Simulation summary

potassium hexabromoplatinate(IV) [#128] / rSCAN / mean atomic volume: 31 Å³/atom; vs observed: K2PtBr6 (Fm-3m): volume 30.80 Å³/atom (diffraction)
CuNi4Pt3 [#139], pressurized to 5 GPa / HISS / calculated electronic band gap: 0.0 eV